Calculated properties

Q: What does HSE06 hybrid DFT give for Cu<sub>2</sub>MgSiSeS<sub>3</sub> [Pmn2<sub>1</sub>, No. 31]?
A: The calculated minimum direct energy gap is 2.75 eV and the calculated band-gap energy (incl. SOC) is 2.74 eV.

Task: estimate the HSE06 hybrid DFT result for ZrRhAs [F-43m, No. 216].
Answer: calculated minimum direct energy gap 1.98 eV

Experiment gives CrTaO4 (alloy, P42/mnm) a band gap of 2.82 eV (UV-vis diffuse reflectance).
Q: What does r²SCAN+U give for CrTaO<sub>4</sub> [I4<sub>1</sub>md, No. 109]?
A: The calculated minimum direct energy gap is 2.66 eV.

Task: estimate the r²SCAN+U result for KLi2FeO3 [Cmcm].
Answer: calculated minimum direct energy gap 3.37 eV

Q: What does HSE06 hybrid DFT give for MgCN<sub>2</sub> [I-42d, No. 122]?
A: The calculated minimum direct energy gap is 5.74 eV.

Task: estimate the HSE06 hybrid DFT result for LiInO<sub>2</sub> [I4<sub>1</sub>/amd, No. 141].
Answer: calculated minimum direct energy gap 4.10 eV

Task: estimate the HSE06 hybrid DFT result for AcBi<sub>3</sub>S<sub>6</sub> [P2<sub>1</sub>/m, No. 11].
Answer: calculated minimum direct energy gap 2.04 eV

Task: estimate the HSE06 hybrid DFT result for LiYAsH [P4/nmm].
Answer: calculated minimum direct energy gap 1.15 eV

Experiment gives Sb1 Si1 Te3 (R-3) a band gap of 0.6 eV (powder, optical absorption edge).
Task: estimate the HSE06 hybrid DFT result for Sb1 Si1 Te3 [No. 148].
Answer: calculated minimum direct energy gap 0.92 eV and calculated band-gap energy (incl. SOC) 0.66 eV

Q: What does HSE06 hybrid DFT give for NaLi2Sb [Fm-3m]?
A: The calculated minimum direct energy gap is 2.47 eV and the calculated band-gap energy (incl. SOC) is 1.02 eV.

As measured, AgGaTe2 (I-42d) has a band gap of 1.32 eV (chalcopyrite, direct).
Task: estimate the HSE06 hybrid DFT result for chalcopyrite AgGaTe<sub>2</sub>.
Answer: calculated minimum direct energy gap 1.25 eV

Q: What does HSE06 hybrid DFT give for Sc<sub>2</sub>GeTe<sub>4</sub> [C2/m, No. 12]?
A: The calculated minimum direct energy gap is 1.24 eV and the calculated band-gap energy (incl. SOC) is 0.65 eV.

Task: estimate the HSE06 hybrid DFT result for Al<sub>3</sub>AsSe<sub>3</sub> [Cm, No. 8].
Answer: calculated minimum direct energy gap 1.98 eV

Q: What does HSE06 hybrid DFT give for hexagonal Li<sub>3</sub>P [P6<sub>3</sub>/mmc, No. 194]?
A: The calculated minimum direct energy gap is 2.82 eV.

Task: estimate the HSE06 hybrid DFT result for Al<sub>6</sub>Ge<sub>5</sub> [R-3c, No. 167].
Answer: calculated minimum direct energy gap 1.13 eV

Q: What does HSE06 hybrid DFT give for Na2BeSe2 [Ibam]?
A: The calculated minimum direct energy gap is 3.89 eV.

Q: What does HSE06 hybrid DFT give for BaB<sub>2</sub>S<sub>4</sub> [Cc, No. 9]?
A: The calculated minimum direct energy gap is 3.69 eV.

Q: What does HSE06 hybrid DFT give for Li<sub>2</sub>SnCl<sub>6</sub> [P-31m, No. 162]?
A: The calculated minimum direct energy gap is 3.50 eV.

Q: What does HSE06 hybrid DFT give for Ca2GdTaO6 [P21/c]?
A: The calculated minimum direct energy gap is 5.48 eV and the calculated band-gap energy (incl. SOC) is 5.39 eV.

Q: What does HSE06 hybrid DFT give for Mg8ZnN6 [P63/mcm]?
A: The calculated minimum direct energy gap is 2.18 eV.

Experimentally, BaAl2O4 (P63) has an optical gap of 6.5 eV (roughly, at 10 K, by ultraviolet excitation spectroscopy, on a powder).
Task: estimate the HSE06 hybrid DFT result for high-temperature hexagonal BaAl<sub>2</sub>O<sub>4</sub>.
Answer: calculated minimum direct energy gap 5.77 eV

Task: estimate the HSE06 hybrid DFT result for CdInSbTe [Pmn2<sub>1</sub>, No. 31].
Answer: calculated minimum direct energy gap 0.86 eV and calculated band-gap energy (incl. SOC) 0.64 eV

Task: estimate the HSE06 hybrid DFT result for ZnAlON [Pca2<sub>1</sub>, No. 29].
Answer: calculated minimum direct energy gap 3.67 eV

Q: What does HSE06 hybrid DFT give for NaLi<sub>8</sub>NSe<sub>3</sub> [Pm-3m, No. 221]?
A: The calculated minimum direct energy gap is 3.18 eV and the calculated band-gap energy (incl. SOC) is 3.10 eV.

Experiment gives MnSe (F-43m) a band gap of 3.4 eV (film).
Task: estimate the r2SCAN meta-GGA result for NiAs-type MnSe.
Answer: calculated minimum direct energy gap 1.64 eV

Task: estimate the r²SCAN+U result for SrV<sub>3</sub>O<sub>9</sub> [C222<sub>1</sub>, No. 20].
Answer: calculated minimum direct energy gap 0.81 eV

Task: estimate the HSE06 hybrid DFT result for Li3Ca2SbO6 [C2/m].
Answer: calculated minimum direct energy gap 5.31 eV and calculated band-gap energy (incl. SOC) 5.22 eV

Experiment gives GaPO4 (P3121) a band gap of 7.1 eV.
Q: What does HSE06 hybrid DFT give for GaPO<sub>4</sub> [C222<sub>1</sub>, No. 20]?
A: The calculated minimum direct energy gap is 6.63 eV.

Q: What does HSE06 hybrid DFT give for P<sub>2</sub>Cl<sub>4</sub> [P2<sub>1</sub>/c, No. 14]?
A: The calculated minimum direct energy gap is 2.92 eV.

When BaO2 (I4/mmm) is measured, the density is 5.43 g/cm³ (tetragonal).
Q: What does r²SCANh give for tetragonal BaO<sub>2</sub>?
A: The calculated minimum direct energy gap is 3.50 eV, the calculated band-gap energy (incl. SOC) is 3.49 eV, the density ρ is 5.68 g/cm3 and the energy relative to competing phases is -194 meV/atom.

Task: estimate the HSE06 hybrid DFT result for scheelite-type RbIO<sub>4</sub>.
Answer: calculated minimum direct energy gap 4.58 eV

In experiments on Cd0.8Zn0.2O (alloy, Fm-3m), the optical gap is 2.52 eV (film, Optical gap).
Task: estimate the HSE06 hybrid DFT result for Cd4ZnO5 [R3m].
Answer: calculated minimum direct energy gap 1.10 eV, density ρ 6.41 g/cm3 and energy relative to competing phases 60 meV/atom